Within DFT-r2SCAN, BaAl2SiO6 (#1) is found to have a magnetization M of 0.00 μB per atom.
Na2SrHgP2 (#26) was studied in r2SCAN+rVV10, where its rigidity modulus equals 22 GPa and its Young's modulus equals 57 GPa.
YAcSeS2 (Pnma) was studied in r2SCAN+D4, where its ρ_calc equals 6.01 g/cm^3 and its energy above the convex hull of competing phases equals 12 meV per atom.
MnPdF4 (#109) was studied in r2SCAN+U, where its magnetization M equals 0.00 μB per atom.
Within r2SCAN+rVV10, CaSnO2(OH)2 (#43) is found to have an incompressibility of 129 GPa.
calcite LuBO3 (R-3c) was studied in DFT-r2SCAN, where its optical dielectric constant equals 3.27.
wurtzite BP (#186) was studied in DFT-HSE06, where its magnetization M equals 0.00 μB per atom.
Within DFT-PBE, CsRb2Tl3Bi2 (#63) is found to have a ρ_calc of 5.79 g/cm^3, an energy above the convex hull of competing phases of -22 meV per atom and an E_coh of 1.93 eV/atom.
Within DFT-r2SCAN, Ce2NCl3 (Ibam) (remark: the magnetic order is undecided) is found to have a magnetization M of 0.00 μB per atom.
Within r2SCAN+rVV10, Cs3Rb3Au2(N3)4 (#12) (gap: HSE06, wavelength: 589, thickness: 500) is found to have a computed EP at the smallest direct gap of 0.00 eV.
In experiments on GeO2 (P3121), the density is 4.25 g/cm³ (hexagonal, 298 K). Within r2SCAN+U+rVV10, quartz-type GeO2 is found to have a ρ_calc of 4.39 g/cm^3.
KBeP (#12) was studied in r2SCAN+rVV10, where its E_form equals -0.59 eV/atom.
Within r2SCAN+U+rVV10, Zn2FeOCl5 (Pmm2) is found to have a magnetization M of 0.00 μB per atom.
PbBeO2 (#29) was studied in r2SCAN+rVV10, where its E_form equals -2.04 eV/atom.
Experimentally, FeB (Pnma) has a bulk modulus of 248 GPa (powder, X-ray diffraction in a diamond anvil cell to 24 GPa). FeB (I41/amd) was studied in DFT-PBE, where its incompressibility equals 286 GPa.
Cs2ScInSe4 (#70) was studied in DFT-PBE, where its computed smallest valence-to-conduction band separation at the same k-point equals 2.02 eV.
Within r2SCAN+U, Sr3MgCoO6 (R-3c) is found to have a ρ_calc of 5.10 g/cm^3 and an energy above the convex hull of competing phases of 161 meV per atom.
Experimentally, LiMnPO4 (Pnma) has a volume of 10.81 Å³/atom (diffraction). LiMnPO4 (#82) was studied in r2SCAN+U, where its volume equals 12.5 Å³/atom.
Within DFT-r2SCAN, Sm2Pt2Hg (P4/mbm) is found to have a volume of 22.8 Å³/atom.
Within DFT-r2SCAN, RbCr5Te6Se2 (#12) is found to have an E_form of -0.68 eV/atom.
Within r2SCAN+rVV10, TlAg2CuTe2 (#2) is found to have a rigidity modulus of 13.9 GPa and a Young's modulus of 37.3 GPa.
Within DFT-r2SCAN, Ba3CaTa2O9 (P-3m1) is found to have an incompressibility of 136 GPa.
BaSr2(PO4)2 (R-3m) was studied in r2SCAN+rVV10, where its ρ_calc equals 4.88 g/cm^3 and its E_coh equals 5.98 eV/atom.
Within r2SCAN+U, CrTiNbO6 (#102) is found to have a volume of 10.7 Å³/atom.
CdSe2O5 (#15) was studied in r2SCAN+rVV10, where its ρ_calc equals 4.96 g/cm^3, its energy above the convex hull of competing phases equals -1 meV per atom and its E_coh equals 3.64 eV/atom.
Experimentally, CuI (cubic, F-43m) has a formation enthalpy of -68 kJ/mol (298 K). β-CuI (#164) was studied in DFT-r2SCAN, where its E_form equals -0.20 eV/atom.
Ca2OI2 (#166) was studied in DFT-HSE06, where its computed smallest valence-to-conduction band separation at the same k-point equals 3.28 eV.
Experimentally, WC (P-6m2) has a volume of 10.32 Å³/atom (diffraction). hexagonal WC was studied in DFT-PBE, where its volume equals 10.5 Å³/atom.
La2Cu2O5 (#15) was studied in DFT-r2SCAN, where its magnetization M equals 0.00 μB per atom.
BeVO2(AsO4) (Cc) was studied in DFT-HSE06, where its computed E_gap equals 4.64 eV.
Within r2SCAN+rVV10, YZrI6 (#2) is found to have a ρ_calc of 4.94 g/cm^3, an energy above the convex hull of competing phases of 29 meV per atom and an E_coh of 3.72 eV/atom.
CsUOCl4 (#124) was studied in DFT-r2SCAN, where its E_form equals -2.46 eV/atom.